At the r2SCAN+rVV10 level, Sr₄As₂Te (space group #227) (remark: without LO-TO splitting) shows a highest-frequency Γ mode without LO–TO splitting of 183 cm⁻¹. According to r2SCAN+rVV10, CaGeSe₂ (space group #31) (remark: without LO-TO splitting) has a highest-frequency Γ mode without LO–TO splitting of 215 cm⁻¹. At the r2SCAN+U level, Co₃FeO₈ (space group #9) (remark: without LO-TO splitting) shows a highest-frequency Γ mode without LO–TO splitting of 683 cm⁻¹. According to r2SCAN+U, Ca2FeO3Cl (space group P4/nmm) (remark: has imaginary modes; without LO-TO splitting) has a highest-frequency Γ mode without LO–TO splitting of 697 cm⁻¹. At the r2SCAN meta-GGA level, calcium fluoride (CaF₂) (space group #62) (remark: without LO-TO splitting) shows a highest-frequency Γ mode without LO–TO splitting of 426 cm⁻¹. Measurements on CaF2 (fluorite, Fm-3m) find a highest zone-centre phonon of 320 cm⁻¹ (Raman spectroscopy). At the r2SCAN meta-GGA level, MgSe2O5 (space group Pbcn) (remark: without LO-TO splitting) shows a highest-frequency Γ mode without LO–TO splitting of 910 cm⁻¹. At the r2SCAN+U level, NaCeP₂O₇ (space group #62) (remark: has imaginary modes; without LO-TO splitting) shows a highest-frequency Γ mode without LO–TO splitting of 1225 cm⁻¹. According to r2SCAN+U, MnZr(BO₃)₂ (space group #148) (remark: without LO-TO splitting) has a highest-frequency Γ mode without LO–TO splitting of 1231 cm⁻¹. At the r2SCAN+U level, lithium chromium pyrophosphate (LiCrP₂O₇) (space group #4) (remark: without LO-TO splitting) shows a highest-frequency Γ mode without LO–TO splitting of 1221 cm⁻¹. According to r2SCAN+rVV10, CuAsTe3 (space group Cmc21) (remark: without LO-TO splitting) has a highest-frequency Γ mode without LO–TO splitting of 190 cm⁻¹. At the r2SCAN meta-GGA level, BaCaAs₂O₇ (space group #2) (remark: without LO-TO splitting) shows a highest-frequency Γ mode without LO–TO splitting of 892 cm⁻¹. At the r2SCAN meta-GGA level, SrPtIrO6 (space group P312) (remark: without LO-TO splitting) shows a highest-frequency Γ mode without LO–TO splitting of 687 cm⁻¹.